compound; space group; measured; method; result
cadmium carbodiimide; I4̄2d, tetragonal; CdCN2 (R-3m): volume = 13.10 Å³/atom (diffraction); optB86b-vdW; mean atomic volume 16.6 Å^3/atom
Tl₂H₂IBr₃; Fmm2, orthorhombic; -; r²SCAN; mean atomic volume 29.8 Å^3/atom
LiAg2Al3Te6; P31m; -; HSE06; theoretical band gap 0.77 eV
KRb₂Cu₃AsP; R3m, rhombohedral; -; LDA; mean atomic volume 23.7 Å^3/atom